* Pb₄SSe₂Te (R3m, #160), +1.5% isotropic strain within the (112̄0) plane: HSE06 V/N 30 Å3/atom
* Co₃IrTa₂ (R3̄m, #166): PBEsol+DMFT largest paramagnetic-state d-shell local moment at long times 0.414 μ_B, maximum short-time (τ = 0) d-shell moment 1.518 μ_B, effective mass enhancement 1.486
* GaPdZr (Cm, #8): PBEsol V/N 17 Å3/atom
* Cd2Be2STe3 (P3m1): LDA+U calculated minimum direct band gap 0.381 eV
* Sn₃Te₂Se (R32, #155): optB88-vdW ΔHf -0.2 eV per atom
* Mo₃Ta₂ (Fmmm, #69): MACE-MPA-0 (machine-learned potential) ΔHf -0.1 eV per atom
* Zn₂As₂O₇ (zinc pyroarsenate) (C2/m, #12), pressurized to 15 GPa: PBEsol V/N 11 Å3/atom [experiment: Zn2As2O7 (C2/c) at ambient pressure: volume = 12.13 Å³/atom (240 K, diffraction)]
* D022 Ni₃V: MEAM (force field) softest optical mode frequency at q = 0 (negative if unstable) 128.8 1/cm